DFT results

r2SCAN run on PtAgCu2 (space group P4/mmm, tetragonal) finished: ΔHf = -0.1 eV per atom
PBEsol run on YNiZn3 (space group P2_1/m, monoclinic) finished: ΔHf = -0.3 eV per atom
r2SCAN run on La3LuTe2SeS (space group Pm, monoclinic) finished: ΔHf = -2.0 eV per atom
r2SCAN run on CdPbS2 (space group C2/m, monoclinic) finished: ΔHf = -0.7 eV per atom
r2SCAN+rVV10+SOC run on ordered Mg0.5Cd0.5Te (space group R3m, rhombohedral) (remark: doubtful: it includes the strain energy of another functional's geometry) finished: ΔHf = -0.8 eV per atom
PBEsol run on MgGaAlS3Te (space group P1, triclinic) finished: ΔHf = -0.9 eV per atom
MACE-MPA-0+D3(BJ) (machine-learned potential) run on Mg2GeSiO6 (space group Cc) finished: ΔHf = -2.7 eV per atom
PBEsol run on IrInO4 (space group I4_1md, tetragonal) finished: ΔHf = -1.1 eV per atom
r2SCAN run on Mn2NiAl3 (space group P4/mmm, tetragonal) finished: ΔHf = -0.4 eV per atom
r2SCAN+D3(BJ) run on Bi2STeI2 (space group Pm), sheet, 1 layer finished: ΔHf = -0.5 eV per atom
HSE06 run on ZrSeS (space group Imma) finished: ΔHf = -1.6 eV per atom
PET-OMat-S (machine-learned potential) run on Fe2PtNi (space group I4/mmm, tetragonal) finished: ΔHf = -0.2 eV per atom
HSE06 run on ordered CsI1.5Br0.5 (space group Cm, monoclinic) finished: ΔHf = -1.3 eV per atom
r2SCAN+D3(BJ) run on Ti8ZnSb2 (space group C2/m, monoclinic) (remark: doubtful: it includes the strain energy of another functional's geometry) finished: ΔHf = -0.3 eV per atom
HSE06 run on Na2PdH6 (space group Fm-3m, cubic) finished: ΔHf = -0.2 eV per atom
MACE-MPA-0 (machine-learned potential) run on ZrO (space group C2/m, monoclinic) finished: ΔHf = -2.6 eV per atom
HSE06 run on Fe3Al (space group P63/mmc) (remark: doubtful: it includes the strain energy of another functional's geometry) finished: ΔHf = -0.1 eV per atom [experiment: Fe3Al (Fm-3m): formation enthalpy -78 kJ/mol, or -0.202 eV/atom (assessed experimental data)]
LDA run on ScPtIn2 (space group I4/mmm, tetragonal) (remark: doubtful: it includes the strain energy of another functional's geometry) finished: ΔHf = -0.6 eV per atom
PBEsol run on Cs2CaClI3 (space group Immm) finished: ΔHf = -1.9 eV per atom
r2SCAN run on Mo4Pd3Pt5 (space group C2) finished: ΔHf = -0.3 eV per atom
r2SCAN+rVV10 run on ordered Ba0.5Ca0.5As (space group P-6m2, hexagonal) (remark: doubtful: it includes the strain energy of another functional's geometry) finished: ΔHf = -1.3 eV per atom
PBEsol run on keithconnite (Pd20Te7) finished: ΔHf = -0.3 eV per atom
PBEsol run on LaNiBN (space group P4/nmm) finished: ΔHf = -1.0 eV per atom
PBEsol run on MnCo4Ru (space group Amm2, orthorhombic) (remark: doubtful) finished: ΔHf = 0.0 eV per atom
r2SCAN+rVV10 run on TlNiGaF6 (space group P312) (remark: doubtful: it includes the strain energy of another functional's geometry) finished: ΔHf = -2.5 eV per atom
r2SCAN run on MgRh2Ni (space group I-4m2, tetragonal) finished: ΔHf = -0.1 eV per atom
SOGGA run on ScGa3Al3N7 (space group R3m) finished: ΔHf = -0.9 eV per atom
PBEsol run on CoPTe (space group Pbca, orthorhombic) finished: ΔHf = -0.4 eV per atom
PBEsol run on VS (space group Pnma, orthorhombic) finished: ΔHf = -1.1 eV per atom [experiment: VS (phase not stated): formation enthalpy -188 kJ/mol (298 K)]
SOGGA run on YFe2GeP (space group I4mm, tetragonal) (remark: doubtful: it includes the strain energy of another functional's geometry) finished: ΔHf = -0.9 eV per atom
PET-MAD-S 1.6 (machine-learned potential) run on AuCuSn2 (space group R-3, rhombohedral) finished: ΔHf = 0.0 eV per atom
LDA run on ordered Al0.5Ga1.5GeO5 (space group Cm, monoclinic) (remark: doubtful: it includes the strain energy of another functional's geometry) finished: ΔHf = -2.2 eV per atom